DFT results

LAK gives Sc2Hf2Cu3Ag (I4mm) a D(E) averaged from about 0.4 eV below to about 0.4 eV above EF of 0.847 states/eV per atom.

PBEsol gives BiFeO3 (R3c) (remark: not the ground state) a D(E) averaged from about 0.4 eV below to about 0.4 eV above EF of 0.602 states/eV per atom, a spin polarization P close to the Fermi level of -57.78 % and a largest local spin magnetic moment μ_spin of 2.795 μB. Measurements on it find an ordered moment of 4.11 μB (rhombohedrally distorted perovskite, single crystal, for Fe).